Simulation summary

When a substitutional Al impurity at the Zn site (site 2 of 3) in trigonal ordered Mg0.25Zn0.75O in P3m1 (-2% (0001) epitaxial strain, dopant fraction 1/12) is calculated with PET-OMat-S+D3(BJ) (machine-learned potential), the energy of substitution is -2.7 eV.

We ran GGA-PBEsol on monoclinic Cd2Mg3Hg5S8TeSe in Pm and found that its average distance between Hg and its 4 nearest neighbours is 2.588 Å and its average distance between Mg and its 4 nearest neighbours is 2.525 Å.

We ran GGA-PBE on the (001) surface of MnGe in P213 (7.1 Å film) and found that its DOS within ~0.2 eV of EF is 0.701 states/eV per atom, its spin polarisation near the Fermi level is -9.00 % and its maximum site-projected spin moment is 3.092 Bohr magnetons.

As measured, GaTe (C2/m) has a formation enthalpy of -0.40421 eV/atom (298 K, calorimetry). We ran DFT-LDA on monoclinic GaTe in C2/m (remark: doubtful: it includes the strain energy of another functional's geometry) and found that its formation energy is -0.3 eV atom⁻¹.

We ran GGA-PBEsol on the wurtzite gallium(III) nitride (10-10) surface (5.5-Å-thick slab) and found that its surface energy is 1.6 J/m2.

When the (100) surface plane of orthorhombic cobalt monoboride (CoB) in Pnma (12.9-Å-thick slab) is calculated with SevenNet-0 (machine-learned potential), the surface energy is 2.5 J/m2.

When a neutral vacancy on the As sublattice in rhombohedral boron subarsenide (B6As) in R-3m (in the arsenic-rich limit, using a cell of 56 atoms) is calculated with revTPSS (remark: doubtful: it includes the strain energy of another functional's geometry), the defect formation enthalpy ΔHf is 5.7 eV.

When Na3LiH4 in Pm-3m is calculated with GGA-PBEsol, the volume is 12 Å^3/atom.

When rhombohedral ScInAl2O6 in R3 is calculated with SevenNet-0+D3(BJ) (machine-learned potential), the compression modulus is 179 GPa.

When trigonal AgCuCl2 in P3m1 is calculated with GGA-PBEsol, the volume is 21 Å^3/atom.

When NaAgSc2Te3Se in P4/mmm is calculated with GGA-PBE, the volume is 26 Å^3/atom.

We ran PET-MAD-S 1.6 (machine-learned potential) on a neutral F interstitial in rock-salt ScAs in Fm-3m (32-atom cell, As-rich) and found that its defect formation enthalpy ΔHf is -2.1 eV.

When the (001) surface of β-MoGe2 in I4/mmm (16.4 Å film) is calculated with PBE+rVV10L, the DOS within ~0.2 eV of EF is 0.499 states/eV per atom.

When the cubic ZrPtSi (110) surface in F-43m (10.7-Å-thick slab) is calculated with HSE06@PBE (remark: doubtful: the step to a band edge, which was taken from another method's bands, may not hold here), the calculated energy band gap is 0.3 eV.

Experimentally, ZrSe3 (P21/m) has a = 5.411, b = 3.749, c = 9.44 Å (on the paper's own axes). When monoclinic zirconium triselenide (ZrSe3) in P2_1/m is calculated with PBE+D3(BJ), the length of lattice vector a is 5.355 Å, the b lattice parameter is 3.727 Å and the cell parameter along the c axis is 9.348 Å.

We ran GGA-PBE on the orthorhombic HfRuTiN3 (010) surface in Imm2 (8.3-Å-thick slab) and found that its electron affinity is 3.5 eV.

When a substitutional Ti impurity at the Al site in trigonal ScAl2Ga3As6 in P31m (substituted fraction x = 1/6) is calculated with r²SCAN (remark: doubtful), the total spin magnetic moment of the cell is 1 Bohr magnetons.

When the hexagonal ordered FeSe0.5Te0.5 (11-20) surface in P-6m2 (8.0-Å-thick slab) is calculated with GGA-PBE, the avg. NN distance rNN is 2.532 Å, the extent of the slab's atomic coordinates along the surface normal is 8.805 Å and the minimum distance between any two atoms is 2.468 Å.

When monoclinic SnGeSeTe in Pm is calculated with r²SCAN+rVV10, the average layer spacing d_avg is 5.744 Å.

When a neutral vacancy on the Ta sublattice in monoclinic TaWSi4 in C2/m (36 atoms per supercell) is calculated with GGA-PBE, the DOS within ~0.4 eV of EF is 0.291 states/eV per atom.

When monoclinic Sr2Al3InS8 in Pm is calculated with WC (remark: doubtful: it includes the strain energy of another functional's geometry), the energy relative to the composition-weighted average of SrIn2S4 and SrAl2S4 in their Cccm forms is 8.584 meV/atom.

We ran PET-OMAD-S (machine-learned potential) on an atomically thin sheet of monoclinic NbWTe4 in Cm (1 ML) (remark: doubtful: it includes the strain energy of another functional's geometry) and found that its formation energy is -0.2 eV atom⁻¹.

When an atomically thin sheet of FeNiCr2O8 is calculated with GGA-PBEsol, the total magnetic moment per atom is 0.5 μB/atom.

When the tetragonal SrAgNiAs2 (100) surface in I-4m2 (4.3-Å-thick slab) is calculated with GGA-PBEsol (remark: doubtful), the DOS within ~0.2 eV of EF is 0.396 states/eV per atom.

We ran HSE on the neutral F interstitial in anti-La2O3-type Mg3Sb2 (30 atoms per supercell) (remark: doubtful) and found that its total spin magnetic moment of the cell is 0.000 Bohr magnetons and its maximum site-projected spin moment is 0.000 Bohr magnetons.

When the monoclinic Ba2CaB2O6 (100) surface in C2/m (4.2-Å-thick slab) is calculated with HSE06@PBE, the E_vac − E_VBM is 4.9 eV.

When monoclinic Zr2HfSnTe8 in P2/m is calculated with PBE+D3(BJ), the length of lattice vector a is 6.492 Å, the b lattice parameter is 7.992 Å, the cell parameter along the c axis is 6.900 Å, the mass density is 6.960 g/cm³, the avg. NN distance rNN is 2.880 Å and the cell angle beta (conventional cell) is 90.17 °.

When the tetragonal Fe2Co2PtNi (110) surface in P4/mmm (8.2-Å-thick slab) is calculated with GGA-PBEsol, the total magnetic moment per atom is 1.7 μB/atom.

When an atomically thin sheet of trigonal PtSSe in P-3m1 (1 ML) is calculated with PBE+D3(BJ), the formation energy is -0.3 eV atom⁻¹.

We ran r²SCAN on cubic Y3ScCu4 in Im-3m and found that its DOS within ~0.4 eV of EF is 0.643 states/eV per atom.

When a sheet of MoReS4 in C2/m (3 layers) is calculated with DFT-LDA, the work function φ is 4.7 eV.

When FeCo2O4 in Fd-3m is calculated with GGA-PBE, the DOS within ~0.4 eV of EF is 0.491 states/eV per atom, the spin polarisation near the Fermi level is -82.45 % and the maximum site-projected spin moment is 3.193 Bohr magnetons.